At the r2SCAN level, ZrFeZn5 (P4/mmm) shows a density of states within about 0.2 eV of the Fermi level of 0.542 states/eV per atom, a spin polarisation near the Fermi level of -32.34 % and a largest spin moment on one atom of 2.703 μB.
According to PBEsol+D3(BJ), montroydite (mercuric oxide) (Pnma, #62) (-1.5% [100] uniaxial strain) (remark: doubtful: it relaxed to a cell whose proportions differ from the given one's by over 8%) has a calculated smallest direct gap of 0.690 eV.
According to revTPSS, C₃Hf₅SiTa (P3m1, #156) has a density of states within about 0.2 eV of the Fermi level of 0.487 states/eV per atom.
Experiment gives C8H8BrNO2 (P21) at ambient pressure a volume of 10.97 Å³/atom (296 K, diffraction). According to r2SCAN+D3(BJ), C₈H₈BrNO₂ (P2₁, #4) (at 2 GPa) has a volume of 9.2 Å³ per atom.